Task: estimate the DFT (r2SCAN) result for Cs2Bi2V2WO12 (C2/c) (remark: with spin-orbit coupling).
Answer: energy relative to competing phases 31 meV atom⁻¹

Q: What does r2SCAN+U give for LuCu2ScO4 (P-3m1)?
A: The average volume per atom is 14 Å3/atom.

Q: What does DFT (r2SCAN) give for SrAuAl4(010) surface (Cmcm)?
A: The work function is 4.0 eV.

Q: What does r2SCAN+U give for Ti2V4O9 (P-3c1)?
A: The ρ_calc is 4.77 g/cm³ and the energy relative to competing phases is -10 meV atom⁻¹.

Task: estimate the hybrid DFT (HSE06) result for Cs28HgZn7P14 (R-3).
Answer: calculated band gap with SOC 1.52 eV, ρ_calc 3.72 g/cm³ and energy relative to competing phases 8 meV atom⁻¹

Q: What does hybrid DFT (HSE06) give for Al2Nb6O11 (P-3m1)?
A: The calculated smallest direct gap is 2.05 eV, the calculated band gap with SOC is 1.71 eV, the ρ_calc is 5.94 g/cm³ and the energy relative to competing phases is -38 meV atom⁻¹.

Task: estimate the DFT (r2SCAN) result for K3Co4As4 (I-43m).
Answer: modulus of elasticity in shear 41 GPa and E-modulus 96 GPa

Task: estimate the DFT (r2SCAN) result for Mg8TiSn7N16 (P1).
Answer: net magnetization 0.0 Bohr magnetons per atom

Q: What does DFT-PBEsol give for Ba2PtIrO6 (P-3m1)?
A: The heat of formation is -1.6 eV/atom.

Q: What does hybrid DFT (HSE06) give for Ta2VWSe6 (P6322)?
A: The calculated smallest direct gap is 1.13 eV.

Task: estimate the DFT (r2SCAN) result for SrNi2P2 (I4/mmm).
Answer: ρ_calc 5.28 g/cm³, energy relative to competing phases -1 meV atom⁻¹, cohesive energy 4.45 eV/atom and density of states at the Fermi level 0.59 per eV per atom

Task: estimate the DFT (r2SCAN) result for TiSnO4 (Pca21).
Answer: heat of formation -2.5 eV/atom

Q: What does DFT (r2SCAN) give for Sc3ZrTc8(11-22) surface (P3m1)?
A: The γ_surf is 2.5 J m⁻².

Task: estimate the r2SCAN+rVV10 result for Sn5O6(100) surface (P21/c).
Answer: γ_surf 0.2 J m⁻²

Q: What does r2SCAN+rVV10 give for Ba4InSb3O12 (P4/mmm)?
A: The average volume per atom is 15 Å3/atom.

Task: estimate the DFT (r2SCAN) result for Be3CoS4 (I-42m).
Answer: ρ_calc 2.88 g/cm³, energy relative to competing phases 39 meV atom⁻¹ and cohesive energy 4.50 eV/atom

Task: estimate the r2SCAN+U result for Rb2NiF5 (P4/mmm).
Answer: ρ_calc 3.75 g/cm³ and energy relative to competing phases -9 meV atom⁻¹

Task: estimate the derived from HSE06, and from the Bethe-Salpeter equation (on r2SCAN's bands, from G0W0's gap), with any spin-orbit correction result for KTeO3 (I4) (gap: G0W0).
Answer: E_opt (lowest bright exciton, with any SOC correction) 2.50 eV

Task: estimate the r2SCAN+rVV10 result for Te3Se (C2).
Answer: calculated bandgap 0.5 eV

Q: What does DFT (r2SCAN) give for cubic antiperovskite Mg3PN?
A: The heat of formation is -0.9 eV/atom.

Task: estimate the DFT (r2SCAN) result for ScZr4Os5(40-1) surface (C2/m).
Answer: γ_surf 2.9 J m⁻²

Q: What does DFT (r2SCAN) give for Nb8V (I4/mmm)?
A: The modulus of elasticity in shear is 31 GPa and the E-modulus is 88 GPa.

Q: What does DFT-PBEsol give for MgZr3N4 (Pm-3m)?
A: The ρ_calc is 6.40 g/cm³, the energy relative to competing phases is -16 meV atom⁻¹ and the density of states at the Fermi level is 0.16 per eV per atom.

Task: estimate the DFT (r2SCAN) result for aluminium nitride (I-43d).
Answer: average volume per atom 10 Å3/atom
Measurements on AlN (P63mc) find a volume of 10.43 Å³/atom (diffraction).